Computed values

As measured, RhAl (Pm-3m) has a formation enthalpy of -212.7 kJ/mol (powder, direct synthesis calorimetry). According to DFT-PBE, B2 RhAl in Pm-3m has an E$_f$ of -1.05 eV atom⁻¹.